{"compound": "orthorhombic gallium monosulfide (GaS)", "space_group": "Pnnm", "method": "HISS", "theoretical minimum direct band gap [eV]": 3.206, "experiment": "GaS (P63/mmc): smallest direct gap 2.92 eV (modulated reflectance at room temperature)"}
{"compound": "monoclinic ordered MgSnSe₁.₅Te₀.₅", "space_group": "Cm", "system": "under biaxial strain of -2% in the (100) plane", "method": "DFT-HSE06", "theoretical minimum direct band gap [eV]": 1.071}
{"compound": "PbGe3Si6", "space_group": "Imm2", "method": "HSEsol", "theoretical minimum direct band gap [eV]": 0.302}
{"compound": "perovskite lanthanum scandium oxide", "system": "uniaxial [010] strain of +2.4%", "method": "DD-RSH-CAM", "theoretical minimum direct band gap [eV]": 7.324, "experiment": "unstrained LaScO3 (Pnma): band gap 6.0 eV (onset of optical conductivity)"}
{"compound": "trigonal ordered ZnS₀.₅Se₀.₅", "space_group": "P3m1", "system": "under uniaxial strain of +2.25% in the [0001] direction, other dimensions fixed", "method": "HLE17", "theoretical minimum direct band gap [eV]": 2.358}
{"compound": "tetragonal Zn₃SnSe₄", "space_group": "I4̄2m", "method": "AM05", "theoretical minimum direct band gap [eV]": 1.545}
{"compound": "triclinic LaLu₅WO₁₂", "space_group": "P1", "method": "HSE12+SOC", "theoretical minimum direct band gap [eV]": 4.748}
{"compound": "rhombohedral Sc₂InYN₄", "space_group": "R3̄m", "method": "DFT-PBEsol", "theoretical minimum direct band gap [eV]": 1.503}
{"compound": "tetragonal lanthanum orthotantalate (LaTaO₄)", "space_group": "I4₁/a", "system": "under biaxial strain of +2.4% in the (001) plane", "method": "LAK", "theoretical minimum direct band gap [eV]": 5.451}
{"compound": "orthorhombic ordered Cs₀.₅Rb₀.₅Te", "space_group": "Pmc2₁", "system": "+2% (001) biaxial strain, out-of-plane dimension fixed", "method": "DFT (LDA)", "theoretical minimum direct band gap [eV]": 1.047}
{"compound": "moganite (silicon(IV) oxide)", "space_group": "C2/c", "system": "under biaxial strain of +1.5% in the (010) plane", "method": "DFT-HSE06", "theoretical minimum direct band gap [eV]": 7.851, "experiment": "unstrained SiO2 (P42/mnm): optical gap 8.75 eV (single crystal, 290 K, optical absorption threshold)"}
{"compound": "beta-selenious anhydride", "system": "+1.6% (001) biaxial strain, out-of-plane dimension fixed", "method": "evGW@r2SCAN", "theoretical minimum direct band gap [eV]": 6.491}